- Sc₃IrO₆ (R3̄), ε_biax = +1% in the (0001) plane: r²SCAN strain normal to the (0001) plane -1.293 %
- YSc₂Hf₃C₅N (P1): r²SCAN density of states within about 0.4 eV of the Fermi level 0.378 states/eV per atom
- Y₂Pd₃ZnSi₄ (P4̄m2), ε_biax = -2% in the (001) plane: HSE06 (remark: doubtful) energy relative to the unstrained cell 2.535 meV/atom
- MgMnCuPt (F4̄3m): PBEsol (remark: not the ground state) bulk modulus 130 GPa
- W₂VSe₄Te₂ (P3m1): mBEEF net magnetic moment 0.11 μB per atom
- U₂Ir₂In (P4/mbm): PBEsol density 16.23 g/cm³, mean distance to the nearest neighbour 2.779 Å, lattice constant a 7.598 Å, lattice constant c 3.458 Å, mean distance from the Ir site to its 9 nearest neighbours 2.871 Å [experiment: a = 7.596 Å (X-ray diffraction)]
- Hf₂ZrSe₃Te₃ (P3m1), in the Hf₂TiSe₃Te₃ lattice: r²SCAN+D3(BJ) density of states within about 0.2 eV of the Fermi level 0.198 states/eV per atom
- Co2Ni2Cu3 (Imm2): MACE-MPA-0 (machine-learned potential) (remark: without LO-TO splitting) highest zone-center phonon frequency 248 cm⁻¹
- C₁₄H₄Br₁₀ (P1̄), at 2 gigapascals: HSE06+D3 theoretical band gap 3.54 eV
- ZnNbF₆ (Fm3̄m), ε_biax = -0.5% in the (001) plane: r²SCAN density 3.581 g/cm³, mean distance to the nearest neighbour 1.979 Å, shortest distance from Zn to its first shell of neighbours 1.997 Å, longest distance from Zn to its first shell of neighbours 2.022 Å, strain normal to the (001) plane 0.202 %
- WSn₃S₂Se₆ (P3m1): LDA (remark: doubtful: it includes the strain energy of another functional's geometry) formation energy -0.31 eV per atom
- K₃Ca₂F₇ (I4/mmm): PET-MAD-S 1.6 (machine-learned potential) elastic constant C44 16.76 GPa, Poisson's ratio (Hill average) 0.273, longitudinal speed of sound in a polycrystal 5.585 km/s, transverse speed of sound in a polycrystal 3.120 km/s, elastic Debye temperature 396.1 K
- VMnFeGa (P4₂22): SevenNet-0 (machine-learned potential) transverse speed of sound in a polycrystal 2.346 km/s, elastic Debye temperature 345.6 K
- ordered Sn₀.₅Ge₀.₅O₂ (Cm): MACE-MPA-0 (machine-learned potential) volume 12.9 Å³ per atom
- Re₃TiS₄Te₄ (R3m): MACE-MPA-0 (machine-learned potential) lowest optical phonon at the zone centre (negative if imaginary) 70.67 cm⁻¹
- Pb₂SnTiO₆ (Fm3̄m): MACE-MPA-0+D3(BJ) (machine-learned potential) longitudinal speed of sound in a polycrystal 4.987 km/s, transverse speed of sound in a polycrystal 1.983 km/s, elastic Debye temperature 284.3 K